AlGa3La (I4mm) was studied in HSE06, where its volume equals 20.8 Å³/atom. Within r²SCAN+SOC, CaWS4 (I41/a) is found to have a volume of 24.4 Å³/atom. tungsten triselenide (WSe3) (Imma) was studied in PET-MAD-S 1.6 (machine-learned potential), where its volume equals 23.2 Å³/atom. As measured, unstrained MgO (Fm-3m) has a volume of 9.35 Å³/atom (300 K, diffraction). magnesium oxide (MgO) (P42/mnm) (uniaxial [110] strain of -1.5%) was studied in rigid-ion Morse (force field), where its volume equals 12.5 Å³/atom. In experiments on unstrained TiPdGe (P-62m), the volume is 15.52 Å³/atom (293 K, diffraction). TiPdGe (P-62m) (+0.5% uniaxial strain along [11-20]) was studied in PBEsol, where its volume equals 15.3 Å³/atom. Within LDA, AlGaTe3 (Cc) ((100) biaxial strain, ε = +2%) is found to have a volume of 30.8 Å³/atom. Experiment gives KTaO3 (Pm-3m) a volume of 12.69 Å³/atom (298 K, diffraction). Within r²SCAN, potassium tantalate (KTaO3) (R-3) is found to have a volume of 15.2 Å³/atom. Within BEEF-vdW, Ge7Sn (I-42m) is found to have a volume of 25.8 Å³/atom. As2Fe2O7 (C2/m) was studied in vdW-DF-cx, where its volume equals 12.3 Å³/atom. Within PBEsol, BaLaAg2Sn2 (P-3m1) is found to have a volume of 28.1 Å³/atom. Ga4PSb3 (P-43m) (uniaxial [111] strain of -1.5%) was studied in LAK, where its volume equals 27.7 Å³/atom. Within HSEsol, Cu4In2ScTi (P4/mmm) is found to have a volume of 15.2 Å³/atom. Within PBEsol, Al2As2GaP (P3m1) is found to have a volume of 22.0 Å³/atom. Within rVV10, Br4GaHg (P-1) is found to have a volume of 31.3 Å³/atom. Within HSE06+D3(BJ), 2H-niobium disulfide (P63/mmc) (uniaxial [11-20] strain of +3%) is found to have a volume of 18.0 Å³/atom. Within AM05, AsNi2 (Fm-3m) is found to have a volume of 13.1 Å³/atom.